Calculated properties

crystal	space group	case	measured	theory	remark	result
rhombohedral Hf4TlC2Bi3	R-3m, no. 166	-	-	DFT (r2SCAN)	-	mass per unit volume 11.82 g/cc; formation energy with respect to competing phases 24 meV/atom; cohesive energy (E_coh) 5.55 eV/atom; N(EF) 0.30 per eV per atom
tetragonal Ga5CoTi	P4/mmm, no. 123	-	-	DFT (r2SCAN)	-	net magnetization 0.00 μB/atom
Si2PS4	I-4	-	-	hybrid DFT (HSE06)	-	net magnetization 0.00 μB/atom
CsBa2Sr2Ca2H5S4	I4/mmm	-	-	DFT (r2SCAN)	-	mass per unit volume 3.51 g/cc; formation energy with respect to competing phases 29 meV/atom; cohesive energy (E_coh) 3.73 eV/atom
trigonal Zr2C (dizirconium carbide)	P-3m1, no. 164	-	-	r²SCAN+rVV10	-	net magnetization 0.00 μB/atom
La2ReO4Cl2	Cmmm	-	-	r²SCAN+rVV10	-	volume 19.2 A^3/atom
trigonal In2Sc4O9	P-3c1, no. 165	-	-	DFT (r2SCAN)	-	E_f -3.15 eV/atom
alpha-strontium metatantalate	-	(010) facet	-	the study of a molecule's splitting in DFT (r²SCAN, on a path from the gas that only a learned potential relaxed)	on (010)	dissociative adsorption barrier of gas-phase H2O (r2SCAN) 0.00 eV
triclinic W7PaInCa23O48	P-1, no. 2	-	-	r²SCANh	-	volume 12.9 A^3/atom
hexagonal FeTb6Sb2	P-62m, no. 189	-	-	DFT (r2SCAN)	-	E_f -0.65 eV/atom
tetragonal Pd2CuLaS4	P4_2/mmc, no. 131	-	-	DFT (r2SCAN)	-	volume 19.3 A^3/atom
rhombohedral IrLa2	R-3m, no. 166	-	-	DFT (r2SCAN)	-	mass per unit volume 7.91 g/cc; cohesive energy (E_coh) 5.68 eV/atom; N(EF) 0.931 per eV per atom
triclinic In12BeHg5Cu12S30	P1, no. 1	-	-	r²SCANh	-	E_f -0.61 eV/atom
Sr2MgMoO6	Fm-3m	-	-	DFT (r2SCAN)	-	E_f -2.89 eV/atom
MnTiO4	P21/c	-	-	hybrid DFT (HSE06)	-	calculated minimum direct energy gap 2.46 eV; mass per unit volume 4.76 g/cc; formation energy with respect to competing phases 31 meV/atom
AlP	Pbca	(100) surface, against: water	-	r²SCAN+rVV10	-	ionization energy (IE) calculated with a semilocal XC functional 5.84 eV; electron affinity Eea calculated with a semilocal XC functional 3.52 eV
WMn4Ni8Hg8	P4/m	-	-	DFT (r2SCAN)	-	mass per unit volume 11.43 g/cc; formation energy with respect to competing phases 268 meV/atom; cohesive energy (E_coh) 2.81 eV/atom; N(EF) 0.36 per eV per atom
K2LiGdH6	Fm-3m	-	-	r²SCAN+rVV10	-	net magnetization 0.00 μB/atom
monoclinic TaNiNdCaO6	P2_1, no. 4	(001) facet	-	band alignment (HSE06, as a correction to r²SCAN+U)	from the mean of two faces 1.2 eV apart; about 1.3 eV less on a face of like energy; 4f levels left out	barrier height for electron injection from GaAs (HSE06) 3.06 eV
monoclinic GaSr3NaSbAsTe2	P2_1/c, no. 14	-	-	hybrid DFT (HSE06)	-	calculated minimum direct energy gap 1.68 eV; calculated energy gap including spin-orbit interaction 1.52 eV
BeMoO4	I-4	-	-	DFT (r2SCAN)	-	self-trapped hole (STH) binding energy 0.48 eV; self-trapped hole level depth 1.06 eV
cubic BeGe	P2_13, no. 198	-	-	DFT (r2SCAN)	-	net magnetization 0.00 μB/atom
orthorhombic TeO3 (tellurium(VI) oxide)	Pnma, no. 62	-	TeO3 (R-3c): formation enthalpy -348 kJ/mol (298 K)	hybrid DFT (HSE06)	-	E_f -0.77 eV/atom
tetragonal ZrBaN2	P4/nmm, no. 129	-	smallest direct gap 1.99 eV (298 K, diffuse reflectance), band gap 1.97 eV (polycrystal, optical absorption edge)	hybrid DFT (HSE06)	-	calculated minimum direct energy gap 2.05 eV; calculated energy gap including spin-orbit interaction 1.99 eV